L10 FeNi (110), film 7.0 angstroms in thickness
functional: PET-OMat-S (machine-learned potential)
specific surface energy: 2.49 J/m²

rhombohedral Sn4Se7S [R3m]
functional: PET-OMat-S (machine-learned potential)
incompressibility: 32 GPa

GaAlSbAs [Pm]
functional: PBEsol
enthalpy of mixing ΔH_mix from the R3m end members GaAlSb2 and GaAlAs2: 32.51 meV/atom

rock-salt CaSe (110) [Fm-3m], film 10.4 angstroms in thickness
functional: MS2
electron affinity: 2.28 eV
lab value: CaSe (Fm-3m): electron affinity 2.32 eV (temperature dependence of conductivity and thermionic emission)

AlSb [F-43m], (110) surface, 8.7 Å film
functional: PBEsol
nearest-neighbor distance averaged over all atoms: 2.659 angstrom
distance between the top and bottom atomic planes of the slab: 7.135 angstrom
closest atom–atom distance: 2.649 angstrom

orthorhombic Ti4N4Cl3Br [Fmm2]
functional: PET-OMat-S+D3(BJ) (machine-learned potential)
incompressibility: 48 GPa

triclinic CaZn2P2 [P-1], point defect V_Zn^{0}, 30-atom supercell at +1.5% equibiaxial strain parallel to (10-10), pure elements as reservoirs
functional: PET-OMAD-S (machine-learned potential)
E_f: 2.26 eV

cubic CuCo4AlSe8 [F-43m], point defect As_Se (next to 3 Co and 1 Cu), 12.5% As doping
functional: LDA
remark: doubtful
total spin moment per cell: 0.042 μ_B
largest local magnetic moment (spin contribution): 0.008 μ_B

WRuN2 [P3m1]
functional: PBEsol
density of states N(E) averaged over approximately EF ± 0.4 eV: 0.533 states/eV per atom

monoclinic BiAsN2F2 [C2/c], two-dimensional crystal, 1-layer
functional: PBE+D3(BJ)
cleavage energy Ecl: 0.32 J/m²

monoclinic PbSeO3 [P21/m]
functional: PBE0@PBE
calculated smallest direct gap: 4.678 eV
lab value: band gap 3.17 eV

trigonal Ga3AlAs4 (11-20) [P3m1], film 6.0 angstroms in thickness
functional: LDA
remark: doubtful: it includes the strain energy of another functional's geometry
specific surface energy: 0.81 J/m²

MoO3-II [P21/m], sheet, 2 layers
functional: HSE06@PBE
electron affinity: 6.29 eV
lab value: MoO3 (Pnma): electron affinity 6.4 eV

gamma-GaSe [R3m], sheet, 4 layers
functional: PBE
calculated band gap: 1.14 eV
lab value: GaSe (R3m): band gap 3.0 eV (film, doped, 2 layers, 77 K, Scanning tunnelling spectroscopy)

MoW3Te8 [Pm], neutral Te vacancy (site 4 of 8), 24-atom cell
functional: PBE+D3(BJ)
average outward movement of the atoms coordinating the defect site: -0.061 angstrom
largest displacement magnitude among host-lattice atoms: 0.256 angstrom

corundum-type In2O3 (0001) [R-3c], film 9.8 angstroms in thickness
functional: HSE06@PBE
electron affinity: 4.85 eV
lab value: In2O3 (Ia-3): electron affinity 4.45 eV

GaAlBAs3 [P3m1], (11-20) surface, 5.8 Å film
functional: HSE06@PBE
ionization potential (IP): 4.94 eV

trigonal HgZnSeTe (11-20) [P3m1], film 4.3 angstroms in thickness
functional: HSE06
electron affinity: 3.23 eV

Ti3Co3GeSi2 [P-6]
functional: PBEsol
density of states N(E) averaged over approximately EF ± 0.4 eV: 0.749 states/eV per atom

monoclinic HfZrO4 (010) [Pc], film 15.1 angstroms in thickness
functional: PBEsol
nearest-neighbor distance averaged over all atoms: 2.058 angstrom
distance between the top and bottom atomic planes of the slab: 14.29 angstrom
closest atom–atom distance: 1.959 angstrom

trigonal Au2Cu2In3Sn [P3m1]
functional: LAK
density of states N(E) averaged over approximately EF ± 0.4 eV: 0.362 states/eV per atom

zinc-blende GaP [F-43m]
functional: PBEsol
volume: 20.2 Å3/atom
lab value: volume 20.24 Å³/atom (diffraction)

triclinic NaLiAg8Cl10 [P-1]
functional: GFN1-xTB (tight binding)
remark: doubtful: it relaxed to a cell whose proportions differ from the given one's by over 8%
polycrystalline longitudinal sound velocity: 3.397 km s⁻¹
polycrystalline shear wave velocity: 1.352 km s⁻¹
ΘD (elastic): 168.7 K

tetragonal MgHf2N3I [P4/mmm], point defect N_i^{0}, 28-atom supercell, elemental reference states
functional: SevenNet-0 (machine-learned potential)
E_f: 1.38 eV

hexagonal GaNbC2 [P63mc], point defect V_C^{0} (next to 1 Ga and 3 Nb), 32-atom supercell, elemental reference states
functional: MACE-MPA-0 (machine-learned potential)
E_f: 0.58 eV

beta-tin Si, point defect H_i^{0}, 32-atom supercell, elemental reference states
functional: PBEsol
E_f: 0.71 eV

CaCd3, (111) film, about 13 Å thick, with La for the outermost Ca
functional: revPBE
WF: 2.78 eV

MgV2O6 [C2/m], neutral O vacancy (2-fold site), 27-atom cell
functional: r2SCAN
largest displacement magnitude among host-lattice atoms: 0.374 angstrom

tetragonal NaZnSb (100) [P4/nmm], film 6.6 angstroms in thickness
functional: CHGNet 0.3.0 (machine-learned potential)
specific surface energy: 0.15 J/m²

orthorhombic ZrCoH3 [Cmcm], point defect Ni_Co, 25% Ni doping
functional: PBE
density of states N(E) averaged over approximately EF ± 0.4 eV: 0.390 states/eV per atom
spin polarization ratio near the Fermi energy: -6.31 %
total spin moment per cell: 1.81 μ_B
largest local magnetic moment (spin contribution): 0.579 μ_B

orthorhombic WMoO6 [Amm2]
functional: LAK
calculated band gap: 0.56 eV

rhombohedral SnSiC2 (11-20) [R3m], film 5.0 angstroms in thickness
functional: PBE
electron affinity: 4.60 eV